Simulation summary

With DFT-PBEsol, we obtain for Sn4P7N (R3, No. 146) a volume of 19.6 Å³/atom.
Calculations on rhombohedral LaAlO3 (R-3c) with vdW-DF-cx yield a volume of 10.9 Å³/atom. As measured, it has a volume of 11.05 Å³/atom (diffraction).
Calculations on La2RhPtGa6 (Amm2) with HISS yield a volume of 19.8 Å³/atom.
With DFT-PBEsol, we obtain for Cd2GeS4 (I-4, No. 82) a volume of 23.0 Å³/atom.
Calculations on KZrF5 (Immm, No. 71) with BLYP+U yield a volume of 21.6 Å³/atom. Experimentally, KZrF5 (P-1) has a volume of 13.64 Å³/atom (293 K, diffraction).
With r²SCAN+SOC, we obtain for YLu3Zr2P6 (Amm2, No. 38) a volume of 20.2 Å³/atom.
With PET-OMAD-S (machine-learned potential), we obtain for WTaAl2 (Cmmm, No. 65) a volume of 15.7 Å³/atom.
Calculations on Cd3BeS2Se2 (R3m, No. 160) with DFT-PBEsol yield a volume of 23.5 Å³/atom.